First-principles data

formula & symmetry & case & theory & remark & result & expt. \\
\hline
ordered RbMg$_{0.5}$Cd$_{0.5}$As & P-4m2, no. 115 & - & r2SCAN & - & electron effective mass 0.13 m_e & - \\
8H-CSi & - & - & r2SCAN & - & lowest optical phonon at the zone centre (negative if imaginary) 115.2 cm⁻¹; mean lattice thermal conductivity at 300 K 350.2 W/(m K); lattice thermal conductivity across the c axis at 300 K 393.8 W/(m K); lattice thermal conductivity along the c axis at 300 K 263.1 W/(m K); mean lattice thermal conductivity at 300 K with a single isotope of each element 396.5 W/(m K) & CSi (4H, P63mc): thermal conductivity = 4.9 W/(cm K) (very high purity, lightly n-type); CSi (6H, P63mc): thermal conductivity = 273 W/(m K) (single crystal, along c, 300 K, semi-insulating); CSi (hexagonal α, P63mc): thermal conductivity = 490 W/(m K) (single crystal, in the basal plane, 298 K) \\
CrMo$_{2}$S$_{2}$Se$_{4}$ & P3m1, no. 156 & - & r2SCAN & not the ground state; doubtful: it includes the strain energy of another functional's geometry & formation energy -0.67 eV/atom & - \\
CeCuGe & P63/mmc & - & PBEsol & - & magnetic moment 0.31 μB/atom & saturation moment per atom = 0.4 μB (powder, 4.2 K, magnetization to 35 T extrapolated to zero field) \\
yttrium silver titanium sulfide YAgTiS$_{4}$ & Imma, no. 74 & - & GW (G0W0 from r2SCAN) & - & calculated band gap 0.90 eV & - \\
barium copper oxide BaCu$_{2}$O$_{2}$ & I4$_{1}$/amd, no. 141 & sheared by +2.25% between the [001] and [100] axes & HSE06 & - & calculated band gap 2.57 eV & - \\
PtZr2S3Se3 & P3m1 & - & rVV10 & - & shear modulus (Hill average) 25.55 GPa; Young's modulus (Hill average) 63.47 GPa; elastic constant C11 129.8 GPa; elastic constant C12 32.04 GPa; elastic constant C13 15.69 GPa & - \\
As$_{2}$BrHSr$_{4}$ & R-3m, no. 166 & - & optB88-vdW & - & electron effective mass 0.31 m_e & - \\
Br$_{2}$O$_{2}$Sr$_{2}$Zn & C2/m, no. 12 & - & HSE06 & - & calculated smallest direct gap 5.151 eV; hole mass (harmonic mean over directions) 1.762 m_e & - \\
Sc-Pt-Pd compound Sc$_{2}$PtPd & P4/mmm, no. 123 & - & PBEsol & - & elastic constant C13 123.9 GPa; elastic constant C33 155.9 GPa; elastic constant C44 52.24 GPa; Drude plasma energy (mean over directions) 6.489 eV; Drude plasma energy (in the basal plane) 6.498 eV; Drude plasma energy (along c) 6.469 eV & - \\
ordered Sn$_{0.375}$Ge$_{0.625}$ & Cm, no. 8 & under biaxial strain of +1% in the (001) plane & rSCAN & - & density of states within about 0.2 eV of the Fermi level 0.044 states/eV per atom & - \\
AsIr$_{2}$SbTe$_{2}$ & Pm, no. 6 & - & MACE-MPA-0 (machine-learned potential) & - & volume 22.3 Å³/atom & - \\